Relaxed structures from a DFT study of interstitial Ar in LiNbO3 (R3c)

They can include metastable forms and reference structures, such as a clean host or a free molecule. Learned potentials proposed many of the starting structures, and made any amorphous part.

A periodic cell (ArLi16Nb16O48, charge +2), relaxed in r2SCAN with forces of up to 0.42 eV/Å left:
81
Lattice="-5.1376 -8.8986 0 -10.2753 0 0 -5.1376 -2.9662 -9.2559" pbc="T T T"
Li -5.167 -2.97 -9.246
Li -13.385 -7.522 -9.059
Nb -17.999 -10.354 -8.581
Nb -12.873 -10.392 -8.6
Nb -15.515 -5.869 -8.565
Nb -10.325 -5.696 -8.556
O -9.676 -7.641 -8.351
O -12.259 -8.795 -7.751
O -9.409 -10.554 -7.732
O -14.541 -10.522 -7.707
O -17.396 -8.768 -7.691
O -11.962 -6.063 -7.698
O -6.868 -6.097 -7.65
O -14.758 -4.363 -7.705
O -9.503 -4.241 -7.696
O -11.868 -2.806 -7.705
O -6.726 -2.823 -7.717
O -14.516 -7.242 -7.647
Li -15.421 -8.886 -7.06
O -9.39 -6.862 -7.138
Li -10.395 -8.952 -7.022
Li -12.888 -4.424 -6.974
Li -7.668 -4.427 -6.911
Nb -12.888 -7.429 -6.256
Nb -10.253 -2.98 -6.283
Nb -5.137 -2.93 -6.288
Nb -7.607 -7.43 -6.149
O -16.182 -10.31 -5.43
O -10.955 -10.288 -5.423
O -13.84 -8.843 -5.431
O -8.659 -8.786 -5.358
O -11.225 -7.609 -5.363
O -13.538 -5.861 -5.392
O -11.261 -4.312 -5.405
O -6.159 -4.28 -5.418
O -13.763 -3.157 -5.366
O -16.202 -7.568 -5.316
O -8.332 -5.877 -5.296
O -8.625 -3.126 -5.338
Li -15.423 -5.844 -4.884
Li -12.788 -10.383 -4.655
Li -10.265 -5.945 -4.7
Li -2.66 -1.523 -4.658
Nb -15.459 -9.105 -4.064
Nb -10.282 -8.862 -3.982
Nb -12.845 -4.457 -3.969
Nb -7.688 -4.451 -3.948
O -14.477 -7.575 -3.162
O -11.928 -9.141 -3.069
O -9.614 -7.346 -3.082
O -6.62 -5.859 -3.144
O -11.832 -5.812 -3.105
O -12.185 -2.916 -3.071
O -6.98 -2.913 -3.07
O -9.292 -1.451 -3.079
O -4.105 -1.338 -3.119
O -6.765 -9.055 -3.05
O -4.242 -4.682 -3.039
O -9.346 -4.614 -3.036
Li -5.05 -2.904 -2.66
Li -12.646 -7.488 -2.35
Li -7.749 -7.406 -2.341
Li -10.308 -3.005 -2.295
Nb -4.943 -6.371 -1.988
Nb -10.309 -5.906 -1.663
Nb -2.626 -1.479 -1.655
Nb -7.776 -1.474 -1.638
O -13.722 -6.153 -0.862
Ar -6.362 -4.437 -0.94
O -13.561 -8.844 -0.763
O -8.41 -8.826 -0.78
O -11.306 -7.269 -0.768
O -6.108 -7.297 -0.816
O -8.635 -6.15 -0.786
O -3.688 -2.823 -0.797
O -10.973 -4.381 -0.748
O -8.724 -2.841 -0.725
O -11.224 -1.667 -0.75
O -6.085 -1.6 -0.692
Li -10.303 -8.784 -0.064
Li -2.679 -4.482 -0.122

A periodic cell (ArLi16Nb16O48, charge +4), relaxed in r2SCAN with forces of up to 0.24 eV/Å left:
81
Lattice="-5.1376 -8.8986 0 -10.2753 0 0 -5.1376 -2.9662 -9.2559" pbc="T T T"
Li -5.114 -2.986 -9.13
Nb -12.904 -10.476 -8.585
Nb -17.988 -10.327 -8.555
Nb -15.445 -5.88 -8.594
Nb -10.363 -5.869 -8.516
O -12.128 -8.861 -7.671
O -17.355 -8.758 -7.735
O -9.304 -7.217 -7.658
O -9.579 -4.305 -7.669
O -11.841 -2.767 -7.67
O -9.382 -10.559 -7.636
O -14.555 -10.394 -7.598
O -14.413 -7.169 -7.553
O -6.751 -6.066 -7.556
O -14.771 -4.369 -7.633
O -6.765 -2.806 -7.582
O -11.966 -6.019 -7.517
Li -12.887 -4.322 -7.193
Li -15.511 -8.729 -7.079
Li -10.214 -8.906 -6.97
Li -7.682 -4.461 -6.879
Nb -12.776 -7.624 -6.362
Nb -10.114 -2.869 -6.375
Nb -7.806 -7.397 -6.269
Nb -5.135 -2.914 -6.208
Li -15.645 -5.978 -5.819
O -8.747 -8.78 -5.389
O -16.354 -7.719 -5.446
O -11.06 -4.407 -5.401
O -16.202 -10.424 -5.274
O -10.937 -10.323 -5.282
O -13.835 -8.771 -5.336
O -11.156 -7.557 -5.337
O -8.327 -5.852 -5.308
O -6.139 -4.279 -5.331
O -13.684 -3.25 -5.344
O -8.599 -3.093 -5.322
O -13.491 -5.992 -5.049
Li -7.869 -10.367 -4.681
Li -10.123 -5.975 -4.613
Li -7.671 -1.466 -4.525
O -14.659 -6.176 -4.216
Nb -15.56 -9.02 -4.085
Nb -12.388 -4.295 -4.133
Nb -10.274 -8.772 -3.942
Nb -7.669 -4.424 -3.865
O -14.582 -7.225 -3.201
O -4.015 -1.192 -3.057
O -9.615 -7.25 -3.038
O -11.889 -5.692 -2.983
O -9.376 -4.591 -3.028
O -7.078 -2.864 -2.993
O -12.082 -2.815 -3.014
O -9.288 -1.265 -3.032
O -11.855 -9.128 -2.95
O -6.748 -8.917 -2.945
O -6.677 -5.76 -2.905
Ar -4.44 -3.963 -2.9
Li -7.781 -7.361 -2.385
Li -12.766 -7.312 -2.275
Li -10.216 -2.932 -2.277
Li -5.434 -2.106 -2.287
Nb -10.272 -5.871 -1.575
Nb -7.858 -1.396 -1.586
Nb -2.558 -1.444 -1.586
Nb -5.301 -5.996 -1.419
O -13.801 -6.06 -0.786
O -13.608 -8.756 -0.717
O -8.453 -8.787 -0.677
O -11.303 -7.243 -0.745
O -8.598 -6.083 -0.683
O -10.981 -4.343 -0.69
O -8.742 -2.835 -0.727
O -3.568 -2.711 -0.652
O -11.163 -1.592 -0.691
O -6.121 -7.419 -0.612
O -6.149 -1.655 -0.645
O -5.877 -4.457 -0.529
Li -10.407 -8.883 -0.122
Li -7.789 -4.414 -0.073
Li -2.621 -4.427 -0.016

A periodic cell (ArLi16Nb16O48, charge -1, atomic moments summing to 0.9 μB), relaxed in r2SCAN with forces of up to 0.13 eV/Å left:
81
Lattice="-5.1376 -8.8986 0 -10.2753 0 0 -5.1376 -2.9662 -9.2559" pbc="T T T"
Nb -17.917 -10.406 -8.632
Nb -12.796 -10.389 -8.577
Li -15.381 -8.876 -8.632
Nb -15.353 -5.928 -8.617
Nb -10.202 -5.9 -8.551
O -9.355 -10.527 -7.697
O -14.53 -10.447 -7.66
O -17.156 -8.84 -7.672
O -9.235 -7.291 -7.657
O -6.785 -6.085 -7.691
O -9.508 -4.344 -7.69
O -11.801 -2.852 -7.689
O -6.681 -2.862 -7.702
O -12.138 -8.91 -7.62
O -14.491 -7.356 -7.63
O -11.837 -6.071 -7.625
O -14.691 -4.416 -7.586
Li -10.237 -8.879 -6.976
Li -12.774 -4.454 -6.964
Li -7.644 -4.449 -7
Li -15.38 -8.879 -6.542
Nb -12.822 -7.408 -6.306
Nb -7.623 -7.396 -6.32
Nb -10.222 -2.927 -6.271
Nb -5.041 -2.945 -6.338
O -10.95 -10.319 -5.384
O -8.638 -8.765 -5.393
O -11.145 -7.61 -5.425
O -8.32 -5.861 -5.385
O -13.474 -5.843 -5.435
O -11.203 -4.312 -5.395
O -13.659 -3.091 -5.381
O -8.558 -3.112 -5.389
O -16.05 -10.304 -5.335
O -13.808 -8.737 -5.345
O -16.256 -7.575 -5.333
O -6.082 -4.253 -5.339
Li -10.215 -5.968 -4.824
Li -12.837 -10.347 -4.667
Li -15.335 -5.885 -4.691
Li -17.918 -10.335 -4.634
Nb -10.221 -8.969 -4.055
Nb -7.602 -4.451 -4.013
Nb -12.792 -4.396 -4.005
Nb -15.375 -8.854 -3.887
O -9.565 -7.359 -3.191
O -4.198 -4.633 -3.173
O -11.894 -9.014 -3.071
O -11.877 -5.844 -3.128
O -6.652 -5.796 -3.061
O -9.352 -4.599 -3.104
O -12.08 -2.919 -3.051
O -4.105 -1.386 -3.085
O -9.228 -1.331 -3.12
O -6.779 -9.023 -3.036
O -14.622 -7.332 -3.041
O -7.025 -2.888 -3.019
Li -5.09 -2.98 -2.373
Li -12.781 -7.407 -2.285
Li -7.696 -7.395 -2.35
Li -10.179 -2.925 -2.332
Nb -10.248 -5.951 -1.914
Nb -5.012 -5.913 -1.663
Nb -7.604 -1.387 -1.705
Nb -2.537 -1.476 -1.611
O -13.486 -8.719 -0.775
O -8.827 -6.528 -0.795
O -5.281 -4.271 -0.846
O -8.921 -2.366 -0.763
O -8.389 -8.92 -0.678
O -11.289 -7.22 -0.736
O -6.123 -7.188 -0.729
O -13.649 -6.086 -0.735
O -10.806 -4.444 -0.714
O -3.391 -2.814 -0.652
O -5.991 -1.662 -0.721
O -11.205 -1.581 -0.663
Ar -7.665 -4.428 -0.643
Li -15.345 -8.874 -0.05
Li -10.252 -8.855 -0.051
Li -12.756 -4.438 -0.028

A periodic cell (ArLi16Nb16O48, charge +1, atomic moments summing to 0.9 μB), relaxed in r2SCAN with forces of up to 0.32 eV/Å left:
81
Lattice="-5.1376 -8.8986 0 -10.2753 0 0 -5.1376 -2.9662 -9.2559" pbc="T T T"
Nb -17.947 -10.372 -8.566
Li -15.341 -8.893 -8.641
Nb -10.207 -5.913 -8.561
Nb -12.741 -10.441 -8.518
Nb -15.347 -5.877 -8.549
O -14.499 -10.455 -7.665
O -9.352 -10.538 -7.697
O -17.13 -8.834 -7.715
O -9.216 -7.289 -7.67
O -11.861 -6.104 -7.67
O -6.773 -6.097 -7.714
O -9.529 -4.344 -7.689
O -6.653 -2.918 -7.667
O -11.803 -2.818 -7.693
O -12.128 -8.935 -7.592
O -14.499 -7.344 -7.648
O -14.654 -4.379 -7.628
Li -10.23 -8.86 -6.968
Li -12.748 -4.457 -7.006
Li -7.675 -4.484 -6.988
Li -15.37 -8.878 -6.547
Nb -12.81 -7.397 -6.298
Nb -7.646 -7.398 -6.281
Nb -10.203 -2.933 -6.266
Nb -5.102 -2.948 -6.265
O -13.481 -5.824 -5.455
O -10.933 -10.322 -5.378
O -8.648 -8.775 -5.413
O -11.139 -7.6 -5.415
O -8.301 -5.852 -5.399
O -11.208 -4.303 -5.399
O -6.063 -4.309 -5.354
O -13.669 -3.058 -5.385
O -8.539 -3.117 -5.375
O -16.036 -10.305 -5.337
O -13.811 -8.72 -5.344
O -16.27 -7.585 -5.342
Li -10.206 -5.944 -4.88
Li -12.842 -10.327 -4.656
Li -15.336 -5.928 -4.673
Li -17.907 -10.303 -4.641
Nb -12.848 -4.333 -4.06
Nb -10.221 -8.914 -3.998
Nb -7.621 -4.423 -3.953
Nb -15.37 -8.868 -3.89
O -9.55 -7.315 -3.189
O -11.933 -5.856 -3.166
O -4.196 -4.625 -3.163
O -11.896 -9.025 -3.088
O -9.353 -4.614 -3.108
O -9.214 -1.329 -3.096
O -4.104 -1.346 -3.07
O -6.778 -9.028 -3.041
O -14.653 -7.321 -3.046
O -6.662 -5.782 -3.05
O -12.098 -2.914 -3.047
O -6.983 -2.891 -3.028
Li -7.689 -7.391 -2.357
Li -12.841 -7.439 -2.319
Li -5.074 -2.962 -2.341
Li -10.181 -2.902 -2.326
Nb -10.459 -5.913 -1.964
Nb -7.622 -1.385 -1.653
Nb -5.009 -5.916 -1.649
Nb -2.517 -1.464 -1.612
O -13.446 -8.714 -0.781
O -11.218 -7.24 -0.779
O -8.805 -6.537 -0.809
O -10.796 -4.455 -0.756
O -5.354 -4.266 -0.848
O -8.843 -2.465 -0.76
O -8.365 -8.864 -0.684
O -6.106 -7.188 -0.7
O -13.628 -6.088 -0.745
Ar -7.752 -4.618 -0.654
O -3.408 -2.786 -0.666
O -11.163 -1.606 -0.686
O -5.991 -1.645 -0.72
Li -15.324 -8.876 -0.059
Li -10.238 -8.883 -0.025
Li -12.777 -4.415 -0.016

A periodic cell (ArLi16Nb16O48, charge +2), relaxed in r2SCAN with forces of up to 0.58 eV/Å left:
81
Lattice="-5.1376 -8.8986 0 -10.2753 0 0 -5.1376 -2.9662 -9.2559" pbc="T T T"
Li -15.354 -11.828 -9.245
Li -5.11 -2.93 -8.815
Nb -17.949 -10.378 -8.596
Nb -12.793 -10.345 -8.596
Nb -15.341 -5.903 -8.584
Nb -10.246 -5.892 -8.585
O -14.439 -10.554 -7.673
O -17.278 -8.794 -7.686
O -12.145 -8.79 -7.717
O -9.282 -7.262 -7.662
O -14.42 -7.246 -7.651
O -11.932 -6.076 -7.686
O -6.812 -6.011 -7.699
O -9.536 -4.366 -7.683
O -11.8 -2.814 -7.69
O -9.305 -10.548 -7.644
O -14.703 -4.375 -7.628
O -6.656 -2.771 -7.634
Li -15.355 -8.914 -7.073
Li -10.279 -8.915 -7.105
Li -7.654 -4.324 -7.024
Li -12.785 -4.399 -6.946
Nb -7.585 -7.32 -6.437
Nb -12.781 -7.346 -6.283
Nb -10.238 -2.973 -6.284
Nb -5.06 -2.961 -6.189
O -10.834 -10.208 -5.501
O -16.079 -10.306 -5.424
O -13.794 -8.757 -5.407
O -11.119 -7.594 -5.382
O -16.273 -7.519 -5.436
O -8.411 -5.89 -5.357
O -11.236 -4.311 -5.399
O -8.517 -8.771 -5.338
O -13.471 -5.865 -5.329
O -6.099 -4.291 -5.344
O -13.663 -3.1 -5.333
O -8.564 -3.112 -5.347
Li -12.757 -10.369 -5.166
Li -15.351 -5.89 -4.586
Li -10.315 -5.92 -4.627
Li -12.7 -1.531 -4.599
Nb -9.942 -8.873 -4.157
Nb -15.397 -8.883 -4.114
Nb -7.763 -4.573 -4.041
Nb -12.78 -4.406 -3.927
O -6.864 -1.587 -3.361
O -6.773 -9.08 -3.057
O -14.948 -7.354 -3.068
O -9.591 -7.352 -3.07
O -11.651 -5.598 -3.052
O -6.721 -5.721 -3.002
O -4.175 -4.657 -3.033
O -9.31 -4.532 -3.004
O -12.14 -2.849 -3.039
O -4.115 -1.328 -3.042
Ar -12.393 -8.036 -2.933
O -6.802 -3.004 -2.946
O -9.374 -1.22 -2.914
Li -10.281 -2.946 -2.379
Li -7.672 -7.385 -2.324
Li -4.979 -2.973 -2.281
Li -15.413 -8.834 -1.617
Nb -10.241 -5.899 -1.579
Nb -5.061 -5.899 -1.617
Nb -2.533 -1.428 -1.623
Nb -7.76 -1.483 -1.539
O -8.52 -6.088 -0.773
O -8.361 -8.8 -0.747
O -6.024 -7.345 -0.732
O -13.707 -6.087 -0.698
O -5.77 -4.366 -0.725
O -10.931 -4.347 -0.696
O -8.671 -2.91 -0.72
O -3.546 -2.803 -0.747
O -6.061 -1.57 -0.694
O -11.107 -1.541 -0.721
O -13.653 -8.894 -0.596
O -11.153 -7.24 -0.635
Li -12.825 -4.42 -0.156
Li -7.628 -4.472 -0.057

A periodic cell (ArLi16Nb16O48, charge +2), relaxed in r2SCAN with forces of up to 0.58 eV/Å left:
81
Lattice="-5.1376 -8.8986 0 -10.2753 0 0 -5.1376 -2.9662 -9.2559" pbc="T T T"
Li -12.886 -7.423 -9.161
Li -10.126 -3.108 -9.22
Nb -17.59 -10.458 -8.91
Nb -12.836 -10.424 -8.481
Nb -15.448 -5.872 -8.52
Nb -10.321 -5.946 -8.521
O -16.633 -8.76 -8.319
Ar -9.652 -10.331 -7.763
O -14.423 -7.244 -7.655
O -9.628 -4.399 -7.653
O -11.859 -2.88 -7.718
O -14.524 -10.616 -7.632
O -12.191 -8.863 -7.607
O -9.297 -7.273 -7.628
O -6.849 -6.174 -7.627
O -11.97 -6.125 -7.608
O -14.803 -4.359 -7.576
O -6.792 -2.878 -7.49
O -17.641 -9.16 -7.295
Li -7.819 -4.493 -6.973
Li -15.286 -8.915 -6.919
Li -12.896 -4.409 -6.911
Li -10.451 -8.475 -6.703
Nb -12.953 -7.387 -6.202
Nb -10.285 -2.998 -6.196
Nb -7.781 -7.35 -6.147
Nb -5.319 -3.181 -6.032
O -13.91 -8.798 -5.351
O -16.136 -10.373 -5.319
O -10.991 -10.442 -5.255
O -8.822 -8.758 -5.339
O -16.376 -7.61 -5.317
O -11.282 -7.6 -5.28
O -13.616 -5.879 -5.292
O -8.514 -5.862 -5.279
O -11.341 -4.341 -5.346
O -8.626 -3.185 -5.302
O -13.818 -3.149 -5.347
O -6.194 -4.57 -5.209
Li -7.783 -10.393 -4.669
Li -12.873 -10.361 -4.629
Li -10.397 -5.959 -4.598
Li -15.424 -6.061 -4.494
Nb -15.477 -8.949 -3.938
Nb -10.296 -8.891 -3.872
Nb -12.875 -4.443 -3.898
Nb -7.768 -4.499 -3.84
O -12.011 -9.125 -3.069
O -9.588 -7.328 -3.068
O -6.835 -9.092 -2.985
O -14.815 -7.4 -2.998
O -11.905 -5.807 -3.008
O -4.292 -4.655 -3.001
O -9.475 -4.608 -3.021
O -12.21 -2.905 -3.027
O -7.054 -2.948 -2.998
O -4.18 -1.36 -2.984
O -6.807 -5.83 -2.922
O -9.35 -1.346 -2.948
Li -12.896 -7.449 -2.587
Li -5.142 -2.985 -2.269
Li -10.353 -2.946 -2.272
Li -7.728 -7.466 -2.235
Nb -10.217 -5.86 -1.636
Nb -5.144 -5.915 -1.578
Nb -7.682 -1.542 -1.626
Nb -2.629 -1.518 -1.591
Li -15.425 -8.934 -0.947
O -11.088 -7.535 -0.944
O -10.915 -4.319 -0.808
O -8.355 -8.852 -0.681
O -13.5 -8.82 -0.744
O -6.143 -7.299 -0.692
O -13.726 -6.152 -0.685
O -8.642 -6.111 -0.658
O -5.854 -4.416 -0.669
O -3.592 -2.878 -0.698
O -11.202 -1.681 -0.709
O -6.027 -1.686 -0.716
O -8.7 -2.799 -0.649
Li -12.826 -4.438 -0.031

A periodic cell (ArLi16Nb16O48, charge +1, atomic moments summing to 0.9 μB), relaxed in r2SCAN with forces of up to 0.24 eV/Å left:
81
Lattice="-5.1376 -8.8986 0 -10.2753 0 0 -5.1376 -2.9662 -9.2559" pbc="T T T"
Li -15.459 -11.825 -9.238
Nb -10.223 -5.947 -8.809
Nb -15.531 -6.052 -8.681
Nb -12.853 -10.384 -8.571
Nb -18.028 -10.291 -8.58
O -15.273 -4.186 -7.872
O -14.485 -10.556 -7.651
O -17.305 -8.735 -7.721
O -14.42 -7.21 -7.678
O -9.221 -7.236 -7.695
O -11.7 -6.509 -7.719
O -6.84 -6.07 -7.685
O -9.716 -4.467 -7.668
O -11.677 -2.513 -7.711
O -9.381 -10.538 -7.636
O -12.162 -8.944 -7.606
Ar -13.089 -4.509 -7.585
O -6.797 -2.852 -7.621
Li -15.426 -8.897 -6.981
Li -10.273 -8.84 -7.004
Li -7.757 -4.436 -6.955
Nb -7.732 -7.417 -6.251
Li -10.314 -5.922 -6.312
Nb -12.84 -7.424 -6.244
Nb -10.311 -2.944 -6.249
Nb -5.208 -2.877 -6.194
O -11.039 -10.24 -5.354
O -13.858 -8.807 -5.398
O -8.722 -8.768 -5.367
O -16.313 -7.574 -5.38
O -8.506 -5.871 -5.388
O -11.198 -4.399 -5.357
O -6.157 -4.308 -5.356
O -8.616 -3.139 -5.382
O -16.133 -10.332 -5.336
O -11.133 -7.488 -5.326
O -13.542 -5.972 -5.291
O -13.843 -3.113 -5.302
Li -12.892 -10.38 -4.677
Li -7.747 -10.383 -4.662
Li -5.164 -5.9 -4.665
Li -10.285 -5.897 -4.242
Nb -15.423 -8.875 -3.983
Nb -12.854 -4.451 -3.99
Nb -7.729 -4.422 -3.957
Nb -10.309 -8.857 -3.928
O -6.84 -9.061 -3.081
O -11.975 -9.04 -3.058
O -14.735 -7.368 -3.061
O -6.743 -5.819 -3.108
O -4.25 -4.659 -3.101
O -12.191 -2.899 -3.129
O -7.058 -2.888 -3.072
O -9.304 -1.335 -3.059
O -4.191 -1.345 -3.081
O -9.59 -7.331 -3.015
O -11.843 -5.771 -3.028
O -9.388 -4.617 -3.02
Li -5.155 -2.997 -2.513
Li -7.703 -7.39 -2.351
Li -10.319 -2.94 -2.406
Li -12.84 -7.371 -2.335
Nb -5.164 -5.951 -1.69
Nb -2.581 -1.43 -1.705
Nb -10.269 -5.954 -1.607
Nb -7.765 -1.45 -1.647
O -5.862 -4.385 -0.876
O -11.297 -7.273 -0.777
O -6.162 -7.3 -0.783
O -13.775 -6.078 -0.756
O -3.543 -2.898 -0.841
O -8.742 -2.825 -0.759
O -11.2 -1.699 -0.848
O -6.071 -1.638 -0.754
O -8.43 -8.868 -0.748
O -13.535 -8.808 -0.737
O -8.616 -6.067 -0.693
O -11.047 -4.387 -0.746
Li -15.444 -8.885 -0.136
Li -2.62 -4.462 -0.017
Li -7.677 -4.422 -0.021

A periodic cell (ArLi16Nb16O48, charge +1, atomic moments summing to 0.9 μB), relaxed in r2SCAN with forces of up to 0.34 eV/Å left:
81
Lattice="-5.1376 -8.8986 0 -10.2753 0 0 -5.1376 -2.9662 -9.2559" pbc="T T T"
Nb -18.001 -10.292 -8.657
Nb -12.897 -10.336 -8.577
Nb -15.461 -5.934 -8.625
Nb -10.318 -5.925 -8.51
O -9.411 -10.511 -7.811
O -14.436 -7.253 -7.754
O -14.704 -4.37 -7.771
O -9.665 -4.334 -7.757
O -14.568 -10.553 -7.683
O -17.301 -8.818 -7.677
O -12.015 -6.05 -7.671
O -6.833 -6.067 -7.687
O -11.956 -2.837 -7.696
O -6.753 -2.83 -7.711
O -12.218 -8.83 -7.647
O -9.332 -7.283 -7.639
Li -15.404 -8.837 -6.952
Li -7.757 -4.428 -7.044
Li -10.312 -8.892 -6.934
Li -12.915 -4.454 -6.933
Nb -5.094 -2.963 -6.474
Nb -10.515 -2.935 -6.37
Nb -12.891 -7.32 -6.27
Nb -7.72 -7.405 -6.24
O -8.784 -3.659 -5.531
O -10.569 -10.3 -5.424
O -14.116 -8.409 -5.401
O -13.561 -5.777 -5.373
O -11.335 -4.322 -5.383
O -13.767 -3.17 -5.377
O -16.074 -10.32 -5.346
O -8.64 -8.728 -5.298
O -11.239 -7.622 -5.347
O -16.392 -7.499 -5.291
O -8.426 -5.897 -5.293
O -6.12 -4.167 -5.319
Ar -13.011 -10.548 -5.246
Li -5.152 -5.894 -4.683
Li -7.735 -10.374 -4.631
Li -10.315 -5.921 -4.639
Li -5.189 -2.928 -3.967
Nb -10.299 -8.866 -3.941
Nb -15.458 -8.83 -3.89
Nb -7.698 -4.486 -3.883
Nb -12.88 -4.423 -3.927
O -6.89 -9.048 -3.064
O -9.605 -7.316 -3.06
O -11.884 -5.79 -3.053
O -4.324 -4.505 -3.053
O -12.191 -2.875 -3.068
O -11.93 -9.052 -3.02
O -14.745 -7.3 -3.003
O -6.732 -5.849 -3.039
O -9.392 -4.574 -3.021
O -6.934 -2.982 -2.98
O -4.245 -1.427 -3.028
O -9.382 -1.284 -2.971
Li -12.853 -7.417 -2.375
Li -7.749 -7.42 -2.346
Li -10.317 -2.923 -2.332
Li -5.18 -2.938 -1.897
Nb -7.735 -1.462 -1.657
Nb -10.291 -5.905 -1.646
Nb -5.17 -5.905 -1.613
Nb -2.621 -1.46 -1.634
O -13.518 -8.797 -0.779
O -8.422 -8.806 -0.763
O -13.74 -6.034 -0.751
O -11.008 -4.37 -0.756
O -8.743 -2.824 -0.792
O -11.223 -1.637 -0.758
O -11.273 -7.276 -0.745
O -6.152 -7.252 -0.728
O -8.63 -6.083 -0.731
O -5.851 -4.377 -0.696
O -3.603 -2.813 -0.698
O -6.087 -1.668 -0.714
Li -15.414 -8.882 -0.173
Li -5.156 -0.027 -0.079
Li -7.761 -4.394 -0.026
Li -2.605 -4.381 -0.009

A periodic cell (ArLi16Nb16O48, charge +4), relaxed in r2SCAN with forces of up to 0.46 eV/Å left:
81
Lattice="-5.1376 -8.8986 0 -10.2753 0 0 -5.1376 -2.9662 -9.2559" pbc="T T T"
Li -10.172 -11.72 -9.2
Li -10.339 -2.937 -9.154
Li -7.736 -7.377 -9.14
O -13.48 -7.819 -8.825
Nb -15.536 -5.683 -8.658
Nb -12.804 -10.67 -8.457
Nb -17.944 -10.329 -8.487
Nb -10.284 -5.936 -8.472
O -14.462 -7.421 -7.782
O -9.317 -10.678 -7.564
O -17.308 -8.818 -7.567
O -9.257 -7.275 -7.61
O -6.78 -6.108 -7.603
O -14.667 -4.442 -7.556
O -9.614 -4.397 -7.557
O -11.78 -2.803 -7.609
O -14.419 -10.569 -7.516
O -11.77 -9.233 -7.5
O -11.944 -6.164 -7.503
Li -12.767 -4.428 -7.481
O -6.692 -3.038 -7.521
Li -9.946 -9.001 -6.893
Li -15.456 -8.986 -6.844
Li -7.761 -4.52 -6.821
Nb -12.55 -7.864 -6.543
Nb -7.685 -7.362 -6.181
Nb -10.32 -2.989 -6.15
Nb -5.111 -2.964 -6.095
O -13.795 -8.727 -5.403
Ar -13.889 -5.925 -5.412
O -16.08 -10.302 -5.299
O -8.73 -8.721 -5.297
O -16.297 -7.578 -5.304
O -11.187 -7.601 -5.281
O -8.384 -5.844 -5.276
O -10.921 -10.375 -5.204
O -6.073 -4.352 -5.195
O -11.306 -4.325 -5.203
O -13.696 -3.091 -5.156
O -8.615 -3.13 -5.244
Li -7.677 -10.215 -4.682
Li -10.309 -5.922 -4.697
Li -12.864 -10.33 -4.559
Li -5.555 -6.01 -4.276
Nb -15.408 -8.868 -3.888
Nb -7.724 -4.364 -3.908
Nb -10.235 -8.817 -3.849
Nb -12.784 -4.149 -3.74
O -11.932 -9.019 -2.999
O -6.805 -9.036 -3.004
O -14.785 -7.28 -2.996
O -11.901 -5.781 -3.003
O -9.221 -1.283 -3.048
O -4.125 -1.341 -2.96
O -9.569 -7.321 -2.904
O -6.753 -5.708 -2.863
O -4.137 -4.575 -2.905
O -7.045 -2.92 -2.867
O -9.301 -4.623 -2.828
O -11.987 -2.788 -2.815
Li -7.644 -7.371 -2.35
Li -12.924 -7.383 -2.308
Li -10.093 -2.874 -2.325
Li -5.154 -2.966 -2.245
Nb -10.508 -5.858 -1.659
Nb -2.659 -1.395 -1.586
Nb -7.673 -1.327 -1.581
Nb -5.13 -5.932 -1.498
Li -7.632 -4.145 -1.189
O -8.807 -2.652 -0.753
O -13.526 -8.734 -0.679
O -8.466 -8.718 -0.694
O -11.248 -7.275 -0.651
O -10.985 -4.343 -0.665
O -5.777 -4.33 -0.68
O -6.17 -7.274 -0.64
O -13.739 -6.08 -0.605
O -3.544 -2.739 -0.625
O -6.097 -1.63 -0.563
O -11.23 -1.448 -0.588
O -8.711 -6.009 -0.322
